Task: estimate the DFT (PBEsol) result for BiAsO4 [Pbcn] (remark: without LO-TO splitting).
Answer: highest-frequency Γ mode without LO–TO splitting 786 cm-1

Task: estimate the DFT (PBEsol) result for ordered AlTlS$_{0.5}$Se$_{1.5}$ [P3m1] (-2% (0001) biaxial strain) (remark: without LO-TO splitting).
Answer: highest-frequency Γ mode without LO–TO splitting 398 cm-1

Task: estimate the DFT (PBEsol) result for SrCaAgSb [F$\bar{4}$3m] (remark: without LO-TO splitting).
Answer: highest-frequency Γ mode without LO–TO splitting 151 cm-1

Q: What does HSE06+D3(BJ) give for NbS$_{2}$ (niobium(IV) sulfide) [P6$_{3}$/mmc] (remark: without LO-TO splitting)?
A: The highest-frequency Γ mode without LO–TO splitting is 448 cm-1.
In experiments on NbS2 (3-layer polytype, R3m), the highest zone-centre phonon is 450 cm⁻¹ (Raman spectroscopy).

Task: estimate the PET-OMat-S+D3(BJ) (machine-learned potential) result for ordered CdS$_{0.4}$Te$_{0.6}$ [Imm2] (remark: without LO-TO splitting).
Answer: highest-frequency Γ mode without LO–TO splitting 264 cm-1

Q: What does HSE06 hybrid DFT give for CsCl$_{2}$ [C2/m] (lattice parameters set to CsBr$_{2}$ values) (remark: without LO-TO splitting)?
A: The highest-frequency Γ mode without LO–TO splitting is 463 cm-1.

Q: What does BEEF-vdW give for KGaSi [P6$_{3}$/mmc] (remark: without LO-TO splitting)?
A: The highest-frequency Γ mode without LO–TO splitting is 358 cm-1.

Q: What does DFT (PBEsol) give for Ga2SeTe2 [Imm2] (+1% biaxial strain in the (001) plane) (remark: without LO-TO splitting)?
A: The highest-frequency Γ mode without LO–TO splitting is 258 cm-1.

Task: estimate the r2SCAN meta-GGA result for MgTiRhGa [F$\bar{4}$3m] (remark: without LO-TO splitting).
Answer: highest-frequency Γ mode without LO–TO splitting 341 cm-1

Q: What does r2SCAN meta-GGA give for NbVW [I4mm] (remark: without LO-TO splitting)?
A: The highest-frequency Γ mode without LO–TO splitting is 264 cm-1.

Task: estimate the r²SCAN+D3(BJ) result for SnMo$_{3}$S$_{2}$Se$_{6}$ [P3m1] (remark: without LO-TO splitting).
Answer: highest-frequency Γ mode without LO–TO splitting 425 cm-1

Q: What does SevenNet-l3i5 (machine-learned potential) give for Sc$_{5}$Co$_{4}$Ni [P4/mmm] (under uniaxial strain of +2.4% in the [100] direction, other dimensions fixed) (remark: without LO-TO splitting)?
A: The highest-frequency Γ mode without LO–TO splitting is 282 cm-1.

Task: estimate the r2SCAN meta-GGA result for Sr$_{4}$Zn [Pm$\bar{3}$m] (remark: without LO-TO splitting).
Answer: highest-frequency Γ mode without LO–TO splitting 147 cm-1

Q: What does r2SCAN meta-GGA give for Cs$_{3}$AuI$_{2}$ [I4/mmm] (remark: without LO-TO splitting)?
A: The highest-frequency Γ mode without LO–TO splitting is 71 cm-1.

Q: What does rVV10 give for AsCl$_{2}$Br [P1] (P = 4 GPa) (remark: without LO-TO splitting)?
A: The highest-frequency Γ mode without LO–TO splitting is 316 cm-1.

Q: What does rVV10 give for Sn$_{3}$TeSe$_{8}$ [R$\bar{3}$m] (sheared by +1.5% between the [11$\bar{2}$0] and [0001] axes) (remark: without LO-TO splitting)?
A: The highest-frequency Γ mode without LO–TO splitting is 222 cm-1.

Task: estimate the HSE12 result for SrNi$_{2}$Si [R$\bar{3}$m] (remark: without LO-TO splitting).
Answer: highest-frequency Γ mode without LO–TO splitting 354 cm-1

Task: estimate the r2SCAN meta-GGA result for ordered SrGaAlTe$_{0.5}$S$_{3.5}$ [Cm] (-1.2% [100] uniaxial strain) (remark: without LO-TO splitting).
Answer: highest-frequency Γ mode without LO–TO splitting 466 cm-1

Task: estimate the r2SCAN meta-GGA result for V2FePd5 [I4/mmm] (on the lattice of Co2FePd5) (remark: doubtful: the run may have ended in a false, metastable or unconverged electronic or spin state; without LO-TO splitting).
Answer: highest-frequency Γ mode without LO–TO splitting 257 cm-1

Task: estimate the DFT (PBEsol) result for PdAu$_{2}$Zn [I$\bar{4}$m2] (remark: without LO-TO splitting).
Answer: highest-frequency Γ mode without LO–TO splitting 177 cm-1

Task: estimate the PET-OMat-S (machine-learned potential) result for TiGa$_{2}$Al [I4/mmm] (remark: without LO-TO splitting).
Answer: highest-frequency Γ mode without LO–TO splitting 334 cm-1

Task: estimate the HSE06 hybrid DFT result for AgCu [Pm$\bar{3}$m] (lattice parameters set to PdCu values) (remark: without LO-TO splitting).
Answer: highest-frequency Γ mode without LO–TO splitting 221 cm-1

Task: estimate the DFT (PBEsol) result for LiScS$_{2}$ [P$\bar{3}$m1] (remark: without LO-TO splitting).
Answer: highest-frequency Γ mode without LO–TO splitting 425 cm-1

Task: estimate the HSE06 hybrid DFT result for Mg$_{2}$PtAg [Cmmm] (remark: without LO-TO splitting).
Answer: highest-frequency Γ mode without LO–TO splitting 278 cm-1

Task: estimate the DFT (PBEsol) result for Ga$_{3}$Al$_{3}$P$_{2}$Sb$_{4}$ [P3m1] (lattice parameters set to Ga$_{3}$Al$_{3}$As$_{2}$Sb$_{4}$ values) (remark: without LO-TO splitting).
Answer: highest-frequency Γ mode without LO–TO splitting 395 cm-1

Q: What does HSE06+D3 give for HgPtCl6 [C2/m] (+1.5% uniaxial strain along [001]) (remark: without LO-TO splitting)?
A: The highest-frequency Γ mode without LO–TO splitting is 346 cm-1.

Task: estimate the r2SCAN meta-GGA result for Cu2CdSiSe4 [Pmn21] (+3% uniaxial strain along [010], other dimensions held) (remark: without LO-TO splitting).
Answer: highest-frequency Γ mode without LO–TO splitting 399 cm-1

Q: What does r2SCAN meta-GGA give for Ti6IrBi [Pm-3] (+0.5% biaxial strain in the (001) plane) (remark: without LO-TO splitting)?
A: The highest-frequency Γ mode without LO–TO splitting is 317 cm-1.

Task: estimate the DFT-LDA result for Mg$_{2}$HgGe [Fm$\bar{3}$m] (remark: without LO-TO splitting).
Answer: highest-frequency Γ mode without LO–TO splitting 204 cm-1

Task: estimate the MACE-MPA-0 (machine-learned potential) result for Ta2WSiC4 [P3m1] (+1.6% biaxial strain in the (0001) plane, other dimensions held) (remark: without LO-TO splitting).
Answer: highest-frequency Γ mode without LO–TO splitting 576 cm-1

Task: estimate the DFT (PBEsol) result for Sr2ZnCdO2S2 [Cm] (remark: without LO-TO splitting).
Answer: highest-frequency Γ mode without LO–TO splitting 518 cm-1

Q: What does DFT (PBEsol) give for MnHfO$_{3}$ [R$\bar{3}$] (remark: without LO-TO splitting)?
A: The highest-frequency Γ mode without LO–TO splitting is 626 cm-1.